Computed values

crystal	symmetry	functional	result	measured
AlHf4Se8	F-43m	r2SCAN+rVV10	formation enthalpy -1.38 eV/atom	-
HfIn6O12Y	R-3	r²SCAN	r2SCAN square-wire resistivity ρ (w = 8 nm, T = 300 K) 90.3 μΩ·cm	-
scheelite-type O4SiZr	-	r²SCAN	mean atomic volume 9.9 Å3/atom	volume = 9.81 Å³/atom (diffraction)
BiSb3Te6	R-3m	r2SCAN+rVV10	mean atomic volume 33.4 Å3/atom	-
Ag2GeO3	P42/n	r2SCAN+rVV10	shear modulus μ 17 GPa; Young's modulus of elasticity 49 GPa	-
O5TiW	C2/m	r²SCAN	net spin moment 0.00 μB/atom	-
monazite-type LaO4V	-	r2SCAN+U	mean atomic volume 13.9 Å3/atom	volume = 13.90 Å³/atom (293 K, diffraction)
ZrSe2	R-3m	r2SCAN+D4	shear modulus μ 15 GPa; Young's modulus of elasticity 39 GPa	-